Simulation summary

Calculations on cubic HNTi (F-43m, No. 216) with hybrid DFT (HSE06) yield a volume per atom of 8.3 Å^3/atom.
Calculations on triclinic CaSb4Sr (P-1, No. 2) ((001) biaxial strain, ε = -0.5%) with HISS yield a volume per atom of 30.8 Å^3/atom.
Calculations on trigonal S2Se3Sn3Te (P3m1, No. 156) with r2SCAN+rVV10 yield a volume per atom of 26.2 Å^3/atom.
Calculations on monoclinic AgCuLa2Mg2P4 (Cm, No. 8) with hybrid DFT (HSE06) yield a volume per atom of 21.4 Å^3/atom.
Calculations on BaFeRhP2 (I-4m2) with DFT (r2SCAN) yield a volume per atom of 18.9 Å^3/atom.
Calculations on tetragonal BiLiO6Ti2 (P4mm, No. 99) with DFT (LDA) (remark: doubtful: it relaxed to a cell whose proportions differ from the given one's by over 8%) yield a volume per atom of 11.8 Å^3/atom.
Calculations on rhombohedral BeCd2HgS4 (R3m, No. 160) with r2SCAN+rVV10+SOC yield a volume per atom of 22.3 Å^3/atom.
Calculations on Ta2O5 (Cmmm) (+3.6% biaxial strain in the (100) plane) with hybrid DFT (HSE06) yield a volume per atom of 14.4 Å^3/atom. As measured, unstrained Ta2O5 (Pmmm) has a volume of 12.73 Å³/atom (diffraction).
Calculations on tetragonal Mo3NbV8 (P-4m2, No. 115) with DFT (PBEsol) yield a volume per atom of 14.1 Å^3/atom.
With r2SCAN+D4, we obtain for K2NiF4-type Ca2SiO4 (I4/mmm) (+0.8% uniaxial strain along [110]) a volume per atom of 10.6 Å^3/atom. Experiment gives unstrained Ca2SiO4 (P21/c) a volume of 14.02 Å³/atom (298 K, diffraction).
Calculations on trigonal MgS3Zn2 (P3m1, No. 156) with DFT (LDA) yield a volume per atom of 19.6 Å^3/atom.
Calculations on orthorhombic CuGaSeTe (I212121, No. 24) with SCAN+rVV10 yield a volume per atom of 24.1 Å^3/atom.
Calculations on cubic Al3GaSb4 (P-43m, No. 215) with r2SCAN+rVV10 yield a volume per atom of 29.0 Å^3/atom.
With PET-MAD-S 1.6 (machine-learned potential), we obtain for rhombohedral Hg2MgS5Zn2 (R3m, No. 160) a volume per atom of 22.7 Å^3/atom.
With DFT (r2SCAN), we obtain for CaPdZn6 (P4/mmm) a volume per atom of 18.0 Å^3/atom.
Calculations on rhombohedral NaSe (R3m, No. 160) with DFT (r2SCAN) yield a volume per atom of 25.5 Å^3/atom.
With PET-OMAD-S (machine-learned potential), we obtain for tetragonal Ir2MgMo (P4/mmm, No. 123) a volume per atom of 14.7 Å^3/atom.
Calculations on chalcopyrite As2CdGe with DFT (r2SCAN) yield a volume per atom of 25.3 Å^3/atom.
Calculations on Ti3Ta2NbC6 (P-3m1) with DFT (PBEsol) yield a volume per atom of 10.5 Å^3/atom.
With TM, we obtain for rhombohedral Ta4Ti (R-3m, No. 166) a volume per atom of 17.7 Å^3/atom.
With optB86b-vdW, we obtain for orthorhombic CoSi (Pnma, No. 62) (uniaxially strained by +1% along [010]) a volume per atom of 11.6 Å^3/atom.
Calculations on rhombohedral Fe3P2Ti2 (R3m, No. 160) with PET-OMat-S (machine-learned potential) yield a volume per atom of 12.1 Å^3/atom.
With HISS, we obtain for rhombohedral Cd3MgS4 (R3m, No. 160) ((10-10) biaxial strain, ε = -3%) a volume per atom of 23.7 Å^3/atom.
With PET-OMAD-S (machine-learned potential), we obtain for trigonal Si5Sn (P3m1, No. 156) a volume per atom of 22.1 Å^3/atom.
With DFT (r2SCAN), we obtain for hexagonal C2Nb4SnZn (P-6m2, No. 187) a volume per atom of 15.2 Å^3/atom.
Calculations on ilmenite-type ZnGeO3 (R-3) with rigid-ion Morse (force field) yield a volume per atom of 9.7 Å^3/atom.
With hybrid DFT (HSE06), we obtain for wurtzite InP (P63mc) (+1.5% uniaxial strain along [1-100]) a volume per atom of 25.9 Å^3/atom. Experimentally, unstrained InP (F-43m) has a volume of 25.41 Å³/atom (diffraction).
Calculations on monoclinic Be3SeTe3Zn (Pm, No. 6) ((100) biaxial strain, ε = -2%) with DFT (PBEsol) yield a volume per atom of 21.5 Å^3/atom.
With DFT (PBEsol), we obtain for tetragonal AsF5Na2 (I4mm, No. 107) a volume per atom of 13.8 Å^3/atom.
Calculations on MnCrB2 (Amm2) with HISS yield a volume per atom of 8.8 Å^3/atom.
With PET-MAD-S 1.6 (machine-learned potential), we obtain for monoclinic AlInSi2Sr2Zn4 (C2, No. 5) a volume per atom of 20.3 Å^3/atom.
Calculations on tetragonal In6Ir (P4/mmm, No. 123) ((001) biaxial strain, ε = -1%) with DFT (r2SCAN) yield a volume per atom of 23.9 Å^3/atom.